Calculated properties

PbSnSSe (space group Pmm2, #25) was studied in rVV10, where its volume per atom equals 27.6 Å³/atom. Si₄GeSn₃ (space group P3m1, #156) (-0.8% biaxial strain parallel to (0001)) was studied in GFN1-xTB (tight binding), where its volume per atom equals 25.9 Å³/atom. FeTi₂Si₂ (space group P4/mbm, #127) (+1.5% biaxial strain parallel to (100)) was studied in PET-OMat-S (machine-learned potential), where its volume per atom equals 14.2 Å³/atom. Within r2SCAN+D3(BJ), SrCaNI (space group R-3m) is found to have a volume per atom of 24.5 Å³/atom. W (-1% uniaxial strain parallel to [110]) was studied in MACE-MPA-0 (machine-learned potential), where its volume per atom equals 15.9 Å³/atom. In experiments on unstrained W (Im-3m), the volume is 15.85 Å³/atom (diffraction). Within r2SCAN+D3(BJ), In7GaSe4S4 (space group P3m1) is found to have a volume per atom of 27.4 Å³/atom. HgSnSTe (space group P4/mmm, #123) was studied in DFT-PBEsol, where its volume per atom equals 25.8 Å³/atom. Within DFT-r2SCAN, Pb₃Ge₂Sn (space group I-4m2, #119) (-2.25% biaxial strain parallel to (001)) is found to have a volume per atom of 33.5 Å³/atom. W₂Mo₂S₅Te₃ (space group P3m1, #156) (-1.6% uniaxial strain parallel to [11-20]) was studied in r2SCAN+D3(BJ), where its volume per atom equals 20.1 Å³/atom. Within DFT-HSE06, SrSn₄Se₄S (space group Immm, #71) is found to have a volume per atom of 27.5 Å³/atom. InGa4AlN6 (space group P3) (-1% uniaxial strain along [0001]) was studied in PET-OMAD-S (machine-learned potential), where its volume per atom equals 11.8 Å³/atom. Ti₂W₂Co₂NiPt (space group Cmmm, #65) was studied in DFT-r2SCAN, where its volume per atom equals 13.5 Å³/atom. Within PET-OMat-S+D3(BJ) (machine-learned potential), GaAl₂PAs₂ (space group Imm2, #44) is found to have a volume per atom of 21.9 Å³/atom. Within r2SCAN+D3(BJ), BiSe₂ (space group C2/m, #12) (-3.6% uniaxial strain parallel to [010]) is found to have a volume per atom of 27.3 Å³/atom. Within MACE-MPA-0 (machine-learned potential), Ag₂HgSiS₄ (space group Pmn2₁, #31) is found to have a volume per atom of 23.2 Å³/atom. TaOsP (space group Pnma) was studied in DFT-r2SCAN, where its volume per atom equals 14.2 Å³/atom.